Simulation summary

Within HSE03, CuMoO4 (space group Cmcm) (+1.6% uniaxial strain along [100]) is found to have a calculated E_gap of 3.2 eV.

Fe3 Sn1 (space group P6_3/mmc) was studied in WC, where its net spin moment equals 1.6 μ_B/atom. Measurements on it find a net moment of 1.7 μB/atom (at 2 K, by SQUID magnetometry, on a single crystal).

La1 O1 Te1 (space group Cmce) was studied in DFT-r2SCAN, where its average DOS within approximately ±0.4 eV of the Fermi level equals 0.177 states/eV per atom.

Within DFT-r2SCAN, Br1 Cl5 Cs2 V1 (space group I4mm) (remark: doubtful: the average over energy may be far from the value at the Fermi level itself, and can even change the other way) is found to have an average DOS within approximately ±0.2 eV of the Fermi level of 0.574 states/eV per atom.

Within DFT-HSE06, A15 Mo3Si (space group Pm-3n) is found to have a volume of 14 A^3/atom. In the lab, Mo3Si (Pm-3n) shows a volume of 14.64 Å³/atom (diffraction).

In2 S3 (space group Pnma) was studied in rev-vdW-DF2, where its conduction-band effective mass equals 0.18 m0.

Pb2 S4 Sn1 Zn1 (space group C2/m) was studied in PET-OMat-S (machine-learned potential) (remark: doubtful: it relaxed to a cell whose proportions differ from the given one's by over 8%), where its lowest ω_opt(Γ) (< 0 if imaginary) equals -65.65 1/cm.

Within rVV10, C6H10F6N2Si (space group P2/c) (at 4 GPa) is found to have a conduction-band effective mass of 1.82 m0.

Zr2TiPtS8 (space group P2/m) was studied in SevenNet-l3i5+D3(BJ) (machine-learned potential), where its volume equals 20 A^3/atom.

Within PET-OMat-S (machine-learned potential), Li1 Ni1 Sn1 Tb1 (space group F-43m) is found to have a bulk modulus of 82 GPa.

chalcopyrite ZnSnSb2 (+1.6% uniaxial strain along [110]) was studied in HISS, where its volume equals 31 A^3/atom.

Within DFT-r2SCAN, Al1 Cu3 O6 Sc1 (space group R3m) is found to have a net spin moment of 0.3 μ_B/atom.

Co5 Ir2 (space group R-3m) (+0.75% biaxial strain in the (0001) plane) was studied in PBEsol+DMFT, where its maximum dynamically screened moment of a d shell in the paramagnetic state equals 0.847 μB, its largest unscreened (instantaneous) d-shell local moment equals 1.648 μB and its quasiparticle mass enhancement equals 2.023.

S5 Se2 Te1 Zr4 (space group P3m1) (at 6 GPa) was studied in rev-vdW-DF2 (remark: doubtful: the average over energy may be far from the value at the Fermi level itself, and can even change the other way), where its average DOS within approximately ±0.4 eV of the Fermi level equals 0.458 states/eV per atom.

TlPb2F5 (space group I4/mmm) was studied in vdW-DF3-opt2, where its Hill shear modulus equals 14.36 GPa, its modulus of elasticity (Hill average) equals 37.53 GPa, its elastic stiffness c11 equals 96.23 GPa, its elastic stiffness c12 equals 40.78 GPa and its elastic stiffness c13 equals 8.74 GPa.

Within r²SCAN+rVV10, Ni2 S1 Se2 (space group R-3m) (at 3 GPa) is found to have a change in cell volume of -3.617 %.